DFT results

EuSnN2 (space group P3m1), -0.8% biaxial strain in the (0001) plane by PBE -> lattice constant a 3.725 Å, lattice constant c 6.078 Å, density 6.790 g/cm³, mean distance to the nearest neighbour 2.167 Å, shortest distance from N to its first shell of neighbours 2.054 Å, longest distance from N to its first shell of neighbours 2.526 Å
ordered VTa0.5Nb0.5O4 (space group C2/m), +1.5% uniaxial strain parallel to [100] by PBE -> lattice constant a 9.584 Å, lattice constant b 6.028 Å, lattice constant c 4.677 Å, density 6.192 g/cm³, mean distance to the nearest neighbour 2.003 Å, shortest distance from Nb to its first shell of neighbours 2.005 Å
ordered Sc0.25In0.5Ga0.25N (space group P3m1), (0001)-plane biaxial strain: -1.2% by PBE -> lattice constant a 3.435 Å, lattice constant c 11.30 Å, density 5.758 g/cm³, mean distance to the nearest neighbour 2.067 Å, shortest distance from N to its first shell of neighbours 1.952 Å, longest distance from N to its first shell of neighbours 2.206 Å
AlGa2P3 (space group I-4m2), at 4 GPa by PBE -> lattice constant a 3.836 Å, lattice constant c 16.25 Å, density 3.603 g/cm³, mean distance to the nearest neighbour 2.346 Å, shortest distance from Ga to its first shell of neighbours 2.347 Å, longest distance from Ga to its first shell of neighbours 2.351 Å
NiPdSi2 (space group P2_1/m), (001)-plane biaxial strain: +1.5% by PBEsol -> lattice constant a 8.016 Å, lattice constant b 3.452 Å, lattice constant c 7.851 Å, density 6.795 g/cm³, mean distance to the nearest neighbour 2.349 Å, shortest distance from Si to its first shell of neighbours 2.321 Å
ordered PdGe0.25Si0.75 (space group Pm), +2% uniaxial strain parallel to [100] by PBE -> lattice constant a 5.801 Å, lattice constant b 3.424 Å, lattice constant c 6.240 Å, density 7.805 g/cm³, mean distance to the nearest neighbour 2.480 Å, shortest distance from Ge to its first shell of neighbours 2.547 Å
GaO10Sb4V (space group Cm), (001)-plane biaxial strain: -0.8% by PBE -> lattice constant a 5.381 Å, lattice constant b 16.28 Å, lattice constant c 5.566 Å, density 5.231 g/cm³, mean distance to the nearest neighbour 1.901 Å, shortest distance from V to its first shell of neighbours 1.719 Å
ordered Ba0.5Sr0.5TiO3 (space group Amm2), -0.75% uniaxial strain parallel to [001] by PBE -> lattice constant a 3.964 Å, lattice constant b 7.934 Å, lattice constant c 8.192 Å, density 5.372 g/cm³, mean distance to the nearest neighbour 2.079 Å, shortest distance from Sr to its first shell of neighbours 2.701 Å
EuO6SrTi2 (space group Fm-3m), at 9 GPa by PBEsol -> lattice constant a 7.663 Å, density 6.368 g/cm³, mean distance to the nearest neighbour 2.074 Å, shortest distance from O to its first shell of neighbours 1.916 Å, longest distance from O to its first shell of neighbours 1.916 Å, change in volume -4.229 %
γ-HMnO2 by r2SCAN -> lattice constant a 5.276 Å, lattice constant b 5.253 Å, lattice constant c 5.317 Å, density 4.347 g/cm³, mean distance to the nearest neighbour 1.372 Å, β of the conventional cell 114.2 ° [measured: a = 5.3, b = 5.278, c = 5.307 Å (on the paper's own axes), density 4.33 g/cm³ (manganite, from specific gravity)]
AlN5Sc2Y2 (space group R3m), at 10 GPa by PBEsol -> lattice constant a 3.181 Å, lattice constant c 38.70 Å, density 5.358 g/cm³, mean distance to the nearest neighbour 2.217 Å, shortest distance from Sc to its first shell of neighbours 2.217 Å, longest distance from Sc to its first shell of neighbours 2.232 Å
C2HfN5Ti6 (space group R3m), (0001)-plane biaxial strain: -3.6% by PBEsol -> lattice constant a 2.918 Å, lattice constant c 53.10 Å, density 7.121 g/cm³, mean distance to the nearest neighbour 2.091 Å, shortest distance from Hf to its first shell of neighbours 2.181 Å, longest distance from Hf to its first shell of neighbours 2.191 Å
Sr2MnPt2O7 (space group P-421m) by PBE+U -> lattice constant a 8.029 Å, lattice constant c 5.866 Å
Mo3S7TaTe (space group Cm), (100)-plane biaxial strain: -0.5% by r2SCAN+D3(BJ) -> lattice constant a 25.74 Å, lattice constant b 3.242 Å, lattice constant c 5.604 Å, density 5.973 g/cm³, mean distance to the nearest neighbour 2.433 Å, shortest distance from S to its first shell of neighbours 2.391 Å
19H-silicon carbide, (0001)-plane biaxial strain: -1.5% by r2SCAN -> lattice constant a 3.031 Å, lattice constant c 47.96 Å, density 3.315 g/cm³, mean distance to the nearest neighbour 1.863 Å, shortest distance from C to its first shell of neighbours 1.862 Å, longest distance from C to its first shell of neighbours 1.890 Å [measured: unstrained SiC (4H, P63mc): density 3.211 g/cm³; unstrained SiC (α, 19-layer, P3m1): a = 3.073, c = 47.75 Å]
ordered Zr0.25Ti0.75O2 (space group P-4m2) by PBE -> lattice constant a 3.860 Å, lattice constant c 9.980 Å, density 4.051 g/cm³, mean distance to the nearest neighbour 1.981 Å, shortest distance from Zr to its first shell of neighbours 2.026 Å, longest distance from Zr to its first shell of neighbours 2.210 Å
alpha-SnO (space group P4/nmm) by r2SCAN+D3(BJ) -> lattice constant a 3.801 Å, lattice constant c 4.770 Å, density 6.493 g/cm³, mean distance to the nearest neighbour 2.221 Å, shortest distance from O to its first shell of neighbours 2.221 Å, longest distance from O to its first shell of neighbours 2.221 Å [measured: a = 3.804, c = 4.826 Å (tetragonal PbO (B10) type), density 6.45 g/cm³ (tP4)]
ordered Ge0.375Si0.625 (space group Cmm2), +1.6% uniaxial strain parallel to [010] by r2SCAN -> lattice constant a 7.797 Å, lattice constant b 7.932 Å, lattice constant c 5.487 Å, density 3.507 g/cm³, mean distance to the nearest neighbour 2.381 Å, shortest distance from Si to its first shell of neighbours 2.365 Å
ordered Cd0.25Zn0.75Se0.25Te0.75 (space group P3m1), at 4.5 GPa by PBEsol -> lattice constant a 4.156 Å, lattice constant c 13.85 Å, density 6.174 g/cm³, mean distance to the nearest neighbour 2.535 Å, shortest distance from Te to its first shell of neighbours 2.548 Å, longest distance from Te to its first shell of neighbours 2.691 Å
AuCo3P6 (space group R-3m) by PBE -> lattice constant a 3.768 Å, lattice constant c 34.12 Å
CCrSiV2 (space group Cmcm) by PBE -> lattice constant a 2.903 Å, lattice constant b 10.40 Å, lattice constant c 7.623 Å
KN2O8Sb (space group R-3), (0001)-plane biaxial strain: -1.5% by PBE -> lattice constant a 4.542 Å, lattice constant c 24.47 Å, density 3.611 g/cm³, mean distance to the nearest neighbour 1.548 Å, shortest distance from N to its first shell of neighbours 1.247 Å, longest distance from N to its first shell of neighbours 1.247 Å
As2Cu2Sr (space group P-3m1), (0001)-plane biaxial strain: -1.2% by r2SCAN -> lattice constant a 4.005 Å, lattice constant c 7.333 Å, density 5.942 g/cm³, mean distance to the nearest neighbour 2.537 Å, shortest distance from Cu to its first shell of neighbours 2.393 Å, longest distance from Cu to its first shell of neighbours 2.438 Å
rock-salt tantalum carbide (space group Fm-3m), -1.5% uniaxial strain parallel to [111] by PBEsol -> lattice constant a 4.435 Å, density 14.70 g/cm³, mean distance to the nearest neighbour 2.217 Å, shortest distance from C to its first shell of neighbours 2.217 Å, longest distance from C to its first shell of neighbours 2.217 Å, mean transverse strain 0.444 % [measured: unstrained TaC (Fm-3m): density 14.48 g/cm³ (theoretical density); unstrained TaC (NaCl type (B1), Fm-3m): a = 4.446 Å]
CoFe3Ni5Pt3 (space group Pmm2), (001)-plane biaxial strain: -2.25% by PBE -> lattice constant a 3.604 Å, lattice constant b 3.612 Å, lattice constant c 11.26 Å, density 12.52 g/cm³, mean distance to the nearest neighbour 2.533 Å, shortest distance from Fe to its first shell of neighbours 2.492 Å
ordered MoSeTe0.5S0.5, 2D form by PBE -> lattice constant a 6.599 Å, lattice constant b 6.843 Å, mean distance to the nearest neighbour 2.551 Å, height between the outermost atoms 3.789 Å, shortest distance from Te to its first shell of neighbours 2.783 Å, longest distance from Te to its first shell of neighbours 2.806 Å
As6GaIn5 (space group Pm), (010)-plane biaxial strain: -1.5% by PBE -> lattice constant a 7.374 Å, lattice constant b 4.366 Å, lattice constant c 10.43 Å, density 5.409 g/cm³, mean distance to the nearest neighbour 2.596 Å, shortest distance from Ga to its first shell of neighbours 2.489 Å
magnesium metagermanate ilmenite by PBEsol -> lattice constant a 4.962 Å, lattice constant c 13.77 Å, density 4.917 g/cm³, mean distance to the nearest neighbour 1.903 Å [measured: a = 4.932, c = 13.723 Å (ilmenite, 40 K, X-ray powder diffraction), density 4.97 g/cm³ (ilmenite)]
PbSn (space group R-3m), -3% biaxial strain in the (10-10) plane by PBE -> lattice constant a 3.587 Å, lattice constant c 16.78 Å, density 9.085 g/cm³, mean distance to the nearest neighbour 3.370 Å, shortest distance from Sn to its first shell of neighbours 3.370 Å, longest distance from Sn to its first shell of neighbours 3.587 Å
MgCu3S4 (space group P4mm), at 4 GPa by PBE -> lattice constant a 6.292 Å, lattice constant c 3.494 Å, density 4.120 g/cm³, mean distance to the nearest neighbour 2.333 Å, shortest distance from S to its first shell of neighbours 2.278 Å, longest distance from S to its first shell of neighbours 2.295 Å
AsClInSc (space group R3m), at 2 GPa by rev-vdW-DF2 -> lattice constant a 3.943 Å, lattice constant c 24.29 Å, density 4.114 g/cm³, mean distance to the nearest neighbour 2.601 Å, shortest distance from As to its first shell of neighbours 2.607 Å, longest distance from As to its first shell of neighbours 2.607 Å
CrOPdSe (space group Pm), +1.6% uniaxial strain parallel to [001] by LDA -> lattice constant a 5.105 Å, lattice constant b 3.015 Å, lattice constant c 7.247 Å, density 7.786 g/cm³, mean distance to the nearest neighbour 2.071 Å, shortest distance from Pd to its first shell of neighbours 2.056 Å